First-principles data

r²SCAN run on Ba2BC3N3 [No. 2] finished: total magnetic moment per atom = 0.00 Bohr magnetons per atom
r2SCAN+rVV10 run on K2Co2Te2Cl [No. 65] finished: atomic volume = 25.4 Å³ per atom
optB86b-vdW run on diphosphorus triselenide (P2Se3) [No. 5] finished: ΔE_f = -0.02 eV/atom
GGA-PBE run on ErPdGe [No. 189] finished: ΔE_f = -0.95 eV/atom
GGA-PBEsol run on RbPtBi [No. 198] finished: atomic volume = 32.9 Å³ per atom
r²SCAN run on Mg3B4 [No. 191] finished: atomic volume = 11.6 Å³ per atom
HSE06 run on caesium platinide (Cs2Pt) [No. 194] finished: ΔE_f = 0.01 eV/atom
r2SCAN+rVV10 run on TlC8F [No. 143] finished: modulus of rigidity (G) = 74 GPa, modulus of elasticity in tension = 180 GPa
r²SCAN run on GdGaH [No. 63] finished: max. atomic moment = 6.92 μB, spontaneous magnetization = 0.00 T, spin polarization ratio at the Fermi energy (absolute value) = 0.0 %, min(E_non-FM) − E_FM = -9 meV per magnetic atom
r²SCAN run on Ta2CoOsIr4 [No. 123] finished: ΔE_f = -0.56 eV/atom
r²SCAN run on Na2RuOsO6 [R-3] finished: ΔE_f = -1.41 eV/atom
r²SCAN run on LaPO4 [I41/a] finished: atomic volume = 12.4 Å³ per atom [observed: LaPO4 (P21/c): volume = 12.79 Å³/atom (diffraction)]
r²SCAN run on Os2SbAsTe2 [P21] finished: bulk modulus B_0 = 134 GPa
r2SCAN+U run on ZnMnSn2O6 [No. 146] finished: density ρ = 6.41 g/cm3, signed distance to the hull of all other phases (positive above) = 33 meV atom⁻¹
r²SCAN run on UTa5Ga4 [No. 83] finished: max. atomic moment = 1.99 μB, spontaneous magnetization = 0.00 T, spin polarization ratio at the Fermi energy (absolute value) = 0.0 %, min(E_non-FM) − E_FM = -14 meV per magnetic atom
r2SCAN+rVV10 run on Cs2InSbI6 [No. 225] finished: ΔE_f = -0.99 eV/atom
r²SCAN run on Ra2PdWO6 [No. 225] finished: max. atomic moment = 1.27 μB, spontaneous magnetization = 0.00 T, min(E_non-FM) − E_FM = -91 meV per magnetic atom
r²SCAN run on W2MoReB4 [No. 25] finished: total magnetic moment per atom = 0.00 Bohr magnetons per atom
HSE06 run on zinc monoarsenide (ZnAs) [No. 61] finished: calculated min. direct gap = 1.40 eV
r²SCAN run on YHfTaO6 [No. 15] finished: atomic volume = 12.6 Å³ per atom
r2SCAN+rVV10 run on RbTiCl3 [Cmcm] finished: ΔE_f = -2.09 eV/atom [observed: RbTiCl3 (phase not stated): formation enthalpy = -246.6 kcal/mol]
r2SCAN+rVV10 run on Ba3Sn2O5(OH)4 [No. 5] finished: bulk modulus B_0 = 65 GPa
r2SCAN+U run on Ni2CrO5 [No. 141] finished: atomic volume = 11.6 Å³ per atom
r²SCAN run on Pd3Pt4Cu4 [R-3m] finished: ΔE_f = -0.12 eV/atom